When Ga₂Au₂CaSr (P-3m1, No. 164) (-3% uniaxial strain along [0001]) is calculated with HSE06 hybrid DFT, the theoretical electronic band gap is 0.0 eV.

We ran HISS on Nb₃ScC₂P₂ (P3m1, No. 156) (+0.5% uniaxial strain along [1-100]) and found that its average DOS within approximately ±0.2 eV of the Fermi level is 0.178 states/eV per atom, its strain-induced change in total energy is 0.280 meV atom⁻¹ and its uniaxial tensile stress (negative in compression) is 1.450 GPa.

When Re₂LaB₂ (I4/mmm, No. 139) is calculated with WC+SOC, the average DOS within approximately ±0.2 eV of the Fermi level is 0.492 states/eV per atom.

When Zn₂LaSrSi₂ (P-3m1, No. 164) (+2.25% biaxial strain in the (0001) plane, other dimensions held) is calculated with BLYP, the average DOS within approximately ±0.2 eV of the Fermi level is 0.404 states/eV per atom, the strain-induced change in total energy is 11.64 meV atom⁻¹ and the mean in-plane normal stress in the tension-positive convention is 3.071 GPa.

When RbBrF₂ (R-3m, No. 166) is calculated with HSE06 hybrid DFT, the V/N is 28 Å³/atom.

When orthorhombic TiCdO₃ (Pnma, No. 62) is calculated with evGW@r2SCAN, the median energy of optical transitions is 7.337 eV.

When Bi₂ZnO₆ (C2, No. 5) is calculated with GGA-PBEsol, the ΔEf is -0.9 eV/atom.

When Ta4Mo3Ir (Pmmm) is calculated with r2SCAN meta-GGA, the longest Ta bond length in the first coordination shell is 2.815 angstrom.

We ran GGA-PBEsol on Ru3Al2B2 (Cmmm) and found that its average DOS within approximately ±0.2 eV of the Fermi level is 0.392 states/eV per atom, its G_VRH is 111.5 GPa, its Young's modulus E in the Hill approximation is 291.3 GPa, its Poisson's ratio (Hill) is 0.306, its polycrystalline P-wave velocity is 7.002 km/s and its vt (polycrystal) is 3.703 km/s.

When AlZn₇Eu₂ (P-4m2, No. 115) is calculated with HSE06 hybrid DFT, the theoretical electronic band gap is 0.0 eV.

As measured, unstrained TiSe (Pnma) has a volume of 17.56 Å³/atom (diffraction). When TiSe (Pnma, No. 62) (+0.8% uniaxial strain along [001]) is calculated with r2SCAN meta-GGA, the V/N is 18 Å³/atom.

We ran r2SCAN+D3(BJ) on YOI (R-3m, No. 166) (+2.4% biaxial strain in the (0001) plane) and found that its V/N is 24 Å³/atom.

We ran r2SCAN meta-GGA on Cd₅Hg₃S₇Se (P3m1, No. 156) (on the lattice of Hg3Zn5S7Se) and found that its hole effective mass (harmonic mean over directions) is 0.267 m0.

We ran r2SCAN+D3(BJ) on Al₃Ga₅TeSe₇ (P3m1, No. 156) (-2.25% biaxial strain in the (0001) plane, other dimensions held) (remark: doubtful) and found that its conduction-band effective mass is 0.54 m0.

We ran SevenNet-0+D3(BJ) (machine-learned potential) on C₇H₄BrNS (P2₁, No. 4) and found that its ΔEf is 0.0 eV/atom.

When ZnSnPb₂S₄ (Pm, No. 6) (at 2 GPa) is calculated with r2SCANh, the theoretical Eg^dir is 2.203 eV.

When Au₄Mo (C2/m, No. 12) is calculated with PBEsol+DMFT, the maximum dynamically screened moment of a d shell in the paramagnetic state is 1.534 μB and the largest instantaneous d-electron local moment is 2.363 μB.

We ran EAM (force field) on ordered W₁.₅Mo₁.₅Pt (P-4m2, No. 115) (remark: without LO-TO splitting) and found that its highest Γ-point phonon frequency is 181 cm^-1.

When C₆H₄F₈N₂O₆ (P-1, No. 2) is calculated with HISS (remark: doubtful), the hole effective mass (harmonic mean over directions) is 5.948 m0.

When CuAg (R-3m, No. 166) is calculated with SCAN+rVV10, the average DOS within approximately ±0.2 eV of the Fermi level is 0.271 states/eV per atom and the Fermi velocity averaged over the Fermi surface is 12.81 10⁵ m/s.

When AlSnMg₆ (P4/mmm, No. 123) is calculated with DFT-LDA, the B0 is 52 GPa.

We ran DSH on PbUBa₂O₆ (Fm-3m, No. 225) and found that its theoretical electronic band gap is 3.3 eV.

As measured, LiNbO3 (R3c) has a volume of 10.62 Å³/atom (diffraction). When ferroelectric LiNbO3 (R3c) is calculated with r2SCAN meta-GGA, the V/N is 11 Å³/atom.

We ran HSE06 hybrid DFT on GaB₄N₂P₃ (R3m, No. 160) (remark: doubtful: it includes the strain energy of another functional's geometry) and found that its ΔEf is -0.2 eV/atom.